beta-AlCo, shear strain of +3% between the [001] and [110] directions; AM05; density of states within about 0.2 eV of the Fermi energy: 0.489 states/eV per atom; average Fermi velocity: 3.102 10⁵ m/s; E_strain: 4.951 meV per atom; τ: 4.694 GPa
calcium lanthanum oxide (Ca₂LaO₂) (space group #166); rVV10; E_f: -2.4 eV atom⁻¹
sodium hafnium oxide (Na₂Hf₂O₅) (space group #12), +1.5% strain along [100], no Poisson relaxation; rev-vdW-DF2; uniaxial stress (+ tensile, − compressive): 2.320 GPa
MAX-phase GaMo₂C, [11̄00] axis strained uniaxially by -2%; PBEsol; density of states within about 0.2 eV of the Fermi energy: 0.540 states/eV per atom; E_strain: 3.712 meV per atom; uniaxial stress (+ tensile, − compressive): -4.701 GPa
MgBeSi2As4 (space group I-4); PET-MAD-S 1.6 (machine-learned potential) (remark: without LO-TO splitting); top zone-centre optical mode: 485 cm⁻¹
Cs2GeClBr5 (space group I4mm); HSE06; cell parameter a: 7.710 Å; lattice parameter c: 10.97 Å; mass density: 3.940 g cm⁻³; average nearest-neighbour interatomic distance: 2.754 Å
FePb₂O₂F₂ (space group #139); r2SCAN-L; magnetization M: 0.5 μ_B/atom
ordered Sc₀.₅Al₀.₅N (space group #12), [100] axis strained uniaxially by +2%; r²SCAN; maximum first-shell bond length around scandium: 2.258 Å; average lateral strain: -0.297 %
lutetium nickel silicide (LuNi₂Si₂) (space group #139), [100] axis strained uniaxially by +2%; vdW-DF-cx; mean atomic volume: 14 A^3/atom
CaCu2Sn2 (space group C2/m); LDA; E_f: -0.3 eV atom⁻¹
clinosafflorite (CoAs₂); PBEsol; mean atomic volume: 15 A^3/atom [experiment: volume = 15.42 Å³/atom (diffraction)]
Ru₂CuAl₃ intermetallic (space group #65); r²SCAN; density of states within about 0.2 eV of the Fermi energy: 0.301 states/eV per atom
MoNbSSe₃ (space group #156); r²SCAN; density of states within about 0.2 eV of the Fermi energy: 0.443 states/eV per atom
V₂MnIr₂Ru intermetallic (space group #107); PET-OMat-S (machine-learned potential); mean atomic volume: 14 A^3/atom
double perovskite BiErBa₂O₆; PBEsol; E_f: -2.4 eV atom⁻¹
Ga₂MgGeN₄ (space group #121), [001] axis strained uniaxially by -0.5%; HSE06 (remark: without LO-TO splitting); top zone-centre optical mode: 746 cm⁻¹
NiCuGa₂ intermetallic (space group #119); PBEsol (remark: without LO-TO splitting); top zone-centre optical mode: 233 cm⁻¹
potassium hafnium hydride (K₂HfH₆) (space group #189), +0.5% (0001) biaxial strain; rSCAN; mean atomic volume: 12 A^3/atom
BeCdO2 (space group Pmc21); PBEsol (remark: doubtful); mean clamped-ion dielectric constant: 4.827; polarization-averaged long-wavelength refractive index: 2.197
titanium tin tantalum selenide (TiSnTaSe₆) (space group #156); BEEF-vdW; mean atomic volume: 26 A^3/atom
TiRu₂PtAl₂ intermetallic (space group #65); HSE06; theoretical band gap: 0.0 eV
titanium bismuth oxide (Ti₂Bi₅O₁₂) (space group #12); rVV10; density of states within about 0.4 eV of the Fermi energy: 0.186 states/eV per atom
B₅N₄As (space group #82); PET-MAD-S 1.6+D3(BJ) (machine-learned potential); incompressibility: 279 GPa
calcium yttrium tin carbide (CaY₂SnC) (space group #123); r²SCAN; mass density: 4.872 g cm⁻³; average nearest-neighbour interatomic distance: 2.659 Å; cell parameter a: 4.906 Å; lattice parameter c: 4.936 Å; mean distance between the carbon site and the 6 closest atoms: 2.458 Å